Calculated properties

MACE-MPA-0 (machine-learned potential) predicts that K2PbSe2O8 (R-3m) has an atomic volume of 16.4 Å³/atom. DFT (PBEsol) predicts that tetragonal Ti5Rh (P4/mmm) has an atomic volume of 15.8 Å³/atom. SevenNet-0+D3(BJ) (machine-learned potential) predicts that orthorhombic Ag2SnS2Te (Cmc2_1) has an atomic volume of 26.9 Å³/atom. hybrid DFT (HSE06) gives tetragonal Li2AlGaSe4 (I-4) an atomic volume of 23.3 Å³/atom. mBEEF gives rhombohedral CsLiS (R-3m) an atomic volume of 30.9 Å³/atom. LDA+U gives triclinic YVS4 (P-1) (under 3 GPa) an atomic volume of 20.6 Å³/atom. DFT (PBEsol) gives Pt3Al (Pm-3m) (-1.2% biaxial strain in the (001) plane) an atomic volume of 14.4 Å³/atom. PET-OMAD-S (machine-learned potential) predicts that WC-type ZrSe has an atomic volume of 19.4 Å³/atom. AM05 gives chalcopyrite AgTlSe2 an atomic volume of 28.8 Å³/atom. In the lab, AgTlSe2 (P-31m) shows a volume of 28.01 Å³/atom (diffraction). vdW-DF3-opt1 gives cubic Cu7Ge (Fm-3m) an atomic volume of 11.8 Å³/atom. SevenNet-0+D3(BJ) (machine-learned potential) gives orthorhombic RuNO2F6 (Cmmm) (under 4.5 GPa) an atomic volume of 12.1 Å³/atom. r²SCAN+SOC predicts that monoclinic YNbS4 (P2/c) has an atomic volume of 21.8 Å³/atom. DFT (PBEsol) gives cubic HfCuZn2 (F-43m) an atomic volume of 14.7 Å³/atom. AM05 gives trigonal In6P2AsSb3 (P3m1) an atomic volume of 30.6 Å³/atom. MS-PBEl predicts that orthorhombic Y2AgGa (Amm2) has an atomic volume of 24.4 Å³/atom. DFT (PBEsol) gives orthorhombic In4GaAsSb4 (Imm2) (ε_biax = +2.4% in the (001) plane) an atomic volume of 32.7 Å³/atom.